MgPd5 [P-62m] | MACE-MPA-0 (machine-learned potential) | cell volume per atom: 15.8 Å3/atom
AgHoO2 [R-3m] | HSE06 hybrid DFT (remark: not the ground state) | cell volume per atom: 14.4 Å3/atom
HgAgAu5Pd2 [P-1], ordering with P-1 symmetry, 100% of pairs unlike | PET-MAD-S 1.6 (machine-learned potential) | cell volume per atom: 17.5 Å3/atom
Ta2TiGe6 [C222], under uniaxial strain of +1.6% in the [001] direction | DFT (PBEsol) | cell volume per atom: 15.8 Å3/atom
BeSe2 [Pnnm], 6 GPa | PBE0 | cell volume per atom: 16.3 Å3/atom
ScSeTe [P-1] | DFT (PBEsol) | cell volume per atom: 25.3 Å3/atom
CrN [I4/mmm], under uniaxial strain of -1% in the [100] direction | r2SCAN meta-GGA | cell volume per atom: 8.9 Å3/atom [experimental value: unstrained CrN (Fm-3m): volume 8.92 Å³/atom (diffraction)]
Ga2Al2N2PAs [Pm] | MACE-MPA-0 (machine-learned potential) (remark: doubtful: it relaxed to a cell whose proportions differ from the given one's by over 8%) | cell volume per atom: 15.8 Å3/atom
V2Ti2C3 [R3m], -1% (0001) biaxial strain | GFN1-xTB (tight binding) | cell volume per atom: 9.9 Å3/atom
SnSe [Pm-3m] | PET-MAD-S 1.6 (machine-learned potential) | cell volume per atom: 24.6 Å3/atom [experimental value: SnSe (Fm-3m): volume 27.27 Å³/atom (diffraction)]
rhombohedral Zn2GeO4 | HSE06 hybrid DFT | cell volume per atom: 13.4 Å3/atom [experimental value: volume 13.41 Å³/atom (diffraction)]
Zn3Cd2S2Te3 [R3m], -1% (0001) biaxial strain | DFT (PBEsol) | cell volume per atom: 26.3 Å3/atom
Al2CdO4 [P-42m] | DFT (PBEsol) | cell volume per atom: 13.1 Å3/atom
In4AgNi7 [Imm2], 2.5 GPa | DFT (PBEsol) | cell volume per atom: 13.9 Å3/atom
FeMn3B3C [Pm], +1.6% (001) biaxial strain | PET-OMat-S (machine-learned potential) | cell volume per atom: 8.3 Å3/atom
CuCo6Ti5 [Immm], under uniaxial strain of -1.5% in the [001] direction | r2SCAN meta-GGA | cell volume per atom: 12.4 Å3/atom
Ga2Zn2YCa [P-3m1], -1% (0001) biaxial strain | r2SCAN meta-GGA | cell volume per atom: 20.6 Å3/atom
InCa8N4 [R-3m] | BLYP | cell volume per atom: 26.6 Å3/atom
GeBr2 [P6_3mc] | rev-vdW-DF2 | cell volume per atom: 29.4 Å3/atom [experimental value: GeBr2 (P21/c): volume 30.49 Å³/atom (diffraction)]
Mg3PN3 [P6_3/mmc] | HSE06 hybrid DFT | cell volume per atom: 12.9 Å3/atom
Hf4Si2CP [P-3m1] | HSE06 hybrid DFT | cell volume per atom: 16.8 Å3/atom
Cu3AsS4 [P-43m] | r2SCAN meta-GGA | cell volume per atom: 18.2 Å3/atom [experimental value: Cu3AsS4 (Pmn21): volume 18.27 Å³/atom (diffraction)]
Ni3Li3Ga2 [Pmmm] | r2SCAN meta-GGA | cell volume per atom: 11.8 Å3/atom
Ti2PtPd [Pm] | DFT (PBEsol) | cell volume per atom: 15.1 Å3/atom
C22H12S4 [P-1], 1 GPa | HSE06+D3 | cell volume per atom: 10.5 Å3/atom [experimental value: C22H12S4 (P-1) at ambient pressure: volume 10.92 Å³/atom (93 K, diffraction)]
Pd4SrO8 [R-3m] | BEEF-vdW | cell volume per atom: 15.7 Å3/atom
Au2Nb [Fd-3m] | PET-OMat-S (machine-learned potential) | cell volume per atom: 18.5 Å3/atom [experimental value: Au2Nb (P6/mmm): volume 16.69 Å³/atom (diffraction)]
C8H16N2O8S2 [P-1] | r2SCAN+D3(BJ) | cell volume per atom: 8.9 Å3/atom [experimental value: volume 9.32 Å³/atom (295 K, diffraction)]
Fe2Lu2O3Se2 [I4/mmm] | r2SCAN meta-GGA (remark: doubtful) | cell volume per atom: 15.5 Å3/atom
Al2SeSCl2 [Pm], under uniaxial strain of +2.4% in the [010] direction | r2SCAN+D3(BJ) | cell volume per atom: 24.7 Å3/atom
PbSiCSn [Pmm2] | DFT (PBEsol) | cell volume per atom: 21.1 Å3/atom
FeCdC2O6 [R-3], spin-paired calculation | DFT (PBEsol) | cell volume per atom: 9.6 Å3/atom